Calculated properties

Calculations on Ta$_2$VC$_2$Si (#107) with GGA-PBEsol yield a density of 9.894 g/cm³, a mean distance to the nearest neighbour of 2.193 Å, a lattice constant a of 2.983 Å, a lattice constant c of 17.54 Å and a mean distance from the V site to its 5 nearest neighbours of 2.109 Å.

With PET-OMat-S (machine-learned potential), we obtain for SnCu (#166) a volume of 19.1 Å³ per atom. Experimentally, SnCu (P63/mmc) has a volume of 19.33 Å³/atom (diffraction).

Calculations on alpha-Si$_3$N$_4$ (#159) ([0001] axis strained uniaxially by -0.8%) with PBE0@PBE yield a computed band gap of 6.73 eV. Experimentally, unstrained Si3N4 (P31c) has an optical gap of 5.6 eV (powder, diffuse reflectance edge).

Calculations on AlB2-type MgB2 (P6/mmm) with GGA-PBE yield a volume of 9.6 Å³ per atom. Experimentally, it has a volume of 9.68 Å³/atom (diffraction).

Calculations on Mo$_2$CuAl (#123) with PET-OMat-S (machine-learned potential) yield a volume of 14.6 Å³ per atom.

With GGA-PBEsol, we obtain for ordered Zr$_{0.5}$Ti$_{0.5}$Ge (#51) (+3% [010]/[001] shear strain) a density of states within about 0.2 eV of the Fermi level of 0.493 states/eV per atom, an energy relative to the unstrained cell of 1.729 meV/atom and a shear stress of 0.982 GPa.

With MACE-MPA-0 (machine-learned potential), we obtain for NdMn$_2$Si$_2$ (#139) ([110] axis strained uniaxially by +1.5%) a volume of 16.9 Å³ per atom. Measurements on unstrained NdMn2Si2 (I4/mmm) find a volume of 16.98 Å³/atom (diffraction).

Calculations on Co$_3$O$_4$ (#227) (ε$_{biax}$ = +3% in the (001) plane) with GGA-PBE (remark: doubtful) yield a volume of 9.3 Å³ per atom. In the lab, unstrained Co3O4 (Fd-3m) shows a volume of 9.43 Å³/atom (301 K, diffraction).

Calculations on SrLa3As3S (P-6m2) with MACE-MPA-0 (machine-learned potential) (remark: doubtful: the cell is unstable against strain in DFT) yield an elastic constant C11 of 68.30 GPa, an elastic constant C12 of 75.24 GPa, an elastic constant C13 of 19.41 GPa, an elastic constant C33 of 98.31 GPa and an elastic constant C44 of 20.32 GPa.

Calculations on Mn$_3$Ru$_3$In$_2$C$_2$ (#115) with GGA-PBE yield a density of states within about 0.2 eV of the Fermi level of 0.691 states/eV per atom, a spin polarisation near the Fermi level of -23.03 % and a largest spin moment on one atom of 2.394 μB.

Calculations on rhombohedral GeTe ([0001] axis strained uniaxially by +2.4%) with SCAN yield a computed band gap of 0.39 eV. In the lab, unstrained GeTe (R3m) shows an optical gap of 0.5 eV.

With GGA-PBEsol, we obtain for Zr4VC5 (R-3m) (-0.75% biaxial strain in the (0001) plane) a volume of 11.8 Å³ per atom.

With GGA-PBE, we obtain for α-Fe$_2$O$_3$ (#167) (biaxially strained by +4.5% in the (0001) plane, cell otherwise fixed) (remark: doubtful: the run may have ended in a false, metastable or unconverged electronic or spin state) a mean electron effective mass of 4.12 electron masses.

Calculations on Li$_7$NbO$_6$ (#146) with PBE0@PBE yield a computed smallest direct gap of 6.830 eV.

With GGA-PBE, we obtain for cubic perovskite CsCdF3 (Pm-3m, #221) ([001]–[110] shear strain: +1.2%) (remark: without LO-TO splitting) a highest zone-center phonon frequency of 336 cm⁻¹.

With rev-vdW-DF2, we obtain for TaMo$_3$S$_8$ (#44) (ε$_{biax}$ = +1.5% in the (010) plane) a computed band gap of 0.00 eV.